First-principles data

| formula | space group | system | functional | remark | calculated electronic band gap [eV] | expt. |
|---|---|---|---|---|---|---|
| lanthanum yttrium oxide | P3m1 | superlattice period 1 + 1 | GW (G0W0@PBE) | - | 5.87 | - |
| platinum dioxide | - | 2D sheet, parallel-stacked bilayer with O directly above non-interfacial O | PBE+D3(BJ) | - | 1.51 | - |
| Be4IBr6Cl | Pm | superlattice period 1 + 1 | HSE06@PBE | - | 5.96 | - |
| 2H-WSe2 | P63/mmc | - | DFT (PBE) | - | 0.87 | band gap = 1.2 eV (layer-type) |
| WSeTe | - | 2D sheet, bilayer, parallel stacking, Te over Se | optB88-vdW | - | 0.74 | - |
| Sn2Ge2SSeTe2 | Pm | superlattice period 2 + 2 | DFT-LDA | - | 0.27 | - |
| scandium vanadium aluminum antimonide (ScVAl2Sb2) | F222 | - | DFT (PBEsol) | - | 0.00 | - |
| CdF2 | - | sheet, two layers, turned 180°, F over F | HSEsol | - | 5.60 | - |
| boron nitride | - | 2D sheet | hybrid DFT (HSE06) | doubtful: the step to a band edge, which was taken from another method's bands, may not hold here | 5.64 | - |
| cesium rubidium bromide (CsRbBr2) | P4/mmm | superlattice period 1 + 1 | PBE0@PBE | - | 6.14 | - |
| PbBr2 | P42/mnm | - | GW (G0W0@LDA) | - | 3.77 | PbBr2 (Pnma): optical gap = 3.93 eV (8 K, two-photon excitation spectroscopy) |
| scandium vanadium aluminum arsenide (ScVAlAs) | Pm | - | optB86b-vdW | - | 0.00 | - |
| W2Ta2S3Te3Se2 | P3m1 | - | PBE+rVV10L | - | 0.00 | - |
| tin cadmium selenide (SnCdSe2) | R-3m | - | DFT (PBEsol) | - | 0.00 | - |
| GaAlAs2 | Pmc21 | - | HSE06@PBE | - | 1.73 | - |
| SnGeS2 | Cmc2_1 | - | PBE0@PBE | - | 1.63 | - |
| AlPS2Se2 | P-4 | - | DFT-LDA | - | 1.45 | - |
| PdPtGe2 | Pmc21 | - | WC | - | 0.00 | - |
| BiSbSeTe2 | - | 2D sheet, bilayer, one layer rotated by 180°, Te directly above Se | r²SCAN+rVV10 | - | 0.68 | - |
| cesium cadmium lead bromide (Cs2CdPbBr6) | P4/mmm | superlattice period 1 + 1 | DFT (r2SCAN) | - | 1.16 | - |
| cubic perovskite cesium cadmium bromide | - | - | DFT (r2SCAN) | - | 1.40 | CsCdBr3 (P63/mmc): optical gap = 4.1 eV (experimental value quoted from earlier work) |
| Zn2TeS | P-4m2 | - | DFT (PBEsol) | - | 0.78 | ZnS0.5Te0.5 (alloy): band gap = 2.36 eV |
| LiScSeS | P3m1 | 2 + 2 superlattice | hybrid DFT (HSE06) | - | 1.76 | - |
| SnBiSbS4 | - | sheet, two layers, parallel, S over Sb | DFT (PBE) | - | 0.60 | - |